Calculated properties

[G0W0@r²SCAN (with r²SCAN's spin-orbit coupling added)] strontium phosphide (SrP2) (P21/c, No. 14): calculated minimum direct band gap (G0W0+SOC) = 2.00 eV, calculated difference between the direct and fundamental band gaps (G0W0+SOC) = 0.27 eV
[G0W0@r²SCAN (with r²SCAN's spin-orbit coupling added)] Zn2TeSe (R3m, No. 160): calculated minimum direct band gap (G0W0+SOC) = 1.63 eV, calculated difference between the direct and fundamental band gaps (G0W0+SOC) = 0.00 eV
[the study of doping limits (r²SCAN+rVV10, against HSE06's band edges)] CuPt-ordered Ga2AsP (R3m, No. 160): n-type Fermi-level pinning position below the conduction band edge = 0.10 eV, p-type pinning level E_pin − E_VBM = -0.82 eV, max(n-type doping limit below CBM, p-type doping limit above VBM) = 0.10 eV
[r²SCAN+U] calcium holmium vanadium oxide (CaHoV2O6) (Pc, No. 7) (remark: 4f moments left out): net magnetic moment μ = 0.30 Bohr magnetons per atom
[r2SCAN] Y3CBi (Cmmm): volume = 24.3 Å³/atom
[r²SCAN+rVV10] Y2Cs2Sb2Se9 (C2/m, No. 12): calculated electronic band gap = 1.05 eV
[r2SCAN] hafnium niobium carbide (HfNbC2) (P4/mmm, No. 123): density = 10.38 g/cc, formation energy ΔEcp relative to the most competing phases = 16 meV per atom, crystal binding energy relative to isolated atoms = 7.87 eV atom⁻¹, Fermi-level density of states = 0.29 per eV per atom
[r2SCAN] gallium aluminum nitride (GaAlN2) (Pna21, No. 33): hydrogenic donor binding energy = 51.0 meV, effective Bohr radius of a hydrogenic donor = 15.7 Å, static permittivity εs in the screened Coulomb potential of a point charge = 9.0
[r²SCAN+U] Sr7Cu8InO16 (I-4m2): maximum local magnetic moment = 0.44 μB, volume magnetization μ0M = 0.00 T, absolute DOS spin polarization at EF = 0.00 %
[r2SCAN] Bi2OF4 (C2/c): calculated electronic band gap = 4.88 eV
[r²SCAN+rVV10] Zn3Mg2SeS4 (I-4m2, No. 119): shear modulus = 26 GPa, elastic modulus = 70 GPa
[r2SCAN] Zr3N (Cmcm): E_form = -0.91 eV atom⁻¹
[RPBE] copper mercury tin telluride (Cu2HgSnTe4) (I-42m, No. 121), (001) facet: DFT (RPBE) adsorption energy for H* = 1.06 eV, DFT-RPBE OH adsorption energy = 1.28 eV, RPBE adsorption energy of H relative to that of OH = -0.23 eV
[the study of a defect (r²SCAN, against HSE06's band edges)] ZrW2O8 (P213), Ir on Zr's site: E_form (mid-gap Fermi level, growth conditions favoring the defect) = 1.73 eV
[r2SCAN] silver vanadium oxide (AgV4O10) (Cm, No. 8): shear modulus = 20 GPa, elastic modulus = 56 GPa
[r2SCAN] Cu3AlS4 (P-43m), (210) surface: E_surf = 0.69 J m-2
[r2SCAN] Bi12NiIn3O28 (P1): volume = 14.4 Å³/atom
[r2SCAN] LaMg5Ni2 intermetallic (Immm, No. 71): calculated electronic band gap = 0.00 eV
[r2SCAN] layered alpha-lithium aluminium oxide: E_form = -2.97 eV atom⁻¹; vs experimental value: LiAlO2 (phase not stated): formation enthalpy -1189.6 kJ/mol (298 K)
[r2SCAN] calcium zinc molybdenum oxide (Ca7ZnMo8O32) (P1, No. 1): calculated electronic band gap = 3.51 eV
[r2SCAN] cesium zinc zirconium selenide (Cs2ZnZrSe4) (Fddd, No. 70), (001) facet: E_surf = 0.09 J m-2
[r2SCAN] PbGaO4B (Pnma, No. 62), neutral oxygen monovacancy (V_O): change in net magnetic moment per vacancy = 0.00 μB
[r2SCAN] mercuric molybdate (C2/c, No. 15), (111) facet: E_surf = 0.31 J m-2
[r2SCAN] magnesium iridium silicide (MgIr6Si4) (P-6m2, No. 187): density = 13.56 g/cc, formation energy ΔEcp relative to the most competing phases = 9 meV per atom, crystal binding energy relative to isolated atoms = 6.42 eV atom⁻¹, Fermi-level density of states = 0.28 per eV per atom
[HSE06] SnGa4Sb2Se (I-42m, No. 121): E_form = -0.25 eV atom⁻¹
[r2SCAN] orthorhombic ferrous disulfide: bulk elastic modulus = 155 GPa; vs experimental value: bulk modulus 146.5 GPa (powder, high-pressure X-ray diffraction)
[r2SCAN] HoTl (Pm-3m), (111) surface: E_surf = 0.94 J m-2
[r²SCAN+rVV10] half-Heusler SnGaLi (F-43m, No. 216), (311) facet: E_surf = 1.02 J m-2
[r2SCAN] manganese iridium silicide (MnIrSi) (Pnma, No. 62): maximum local magnetic moment = 3.86 μB, volume magnetization μ0M = 0.00 T, absolute DOS spin polarization at EF = 0.00 %, lowest energy among non-FM spin configurations, referenced to FM = -24 meV per magnetic atom; vs experimental value: ordered moment 3.8 μB (for Mn, non-collinear cycloidal magnetic structure, neutron scattering)
[r2SCAN] TmLuOs intermetallic (Pnma, No. 62), (100) facet: E_surf = 1.25 J m-2
[r2SCAN] Sc3SiSe2 (C2/c, No. 15) (remark: 100% if the elements aren't told apart): fraction of the Wulff shape covered by the predominant {hkl} family = 67 %
[r2SCAN] titanium tin antimonide (Ti4SnSb) (I4mm, No. 107): maximum local magnetic moment = 0.68 μB, volume magnetization μ0M = 0.00 T, absolute DOS spin polarization at EF = 0.00 %, lowest energy among non-FM spin configurations, referenced to FM = -5 meV per magnetic atom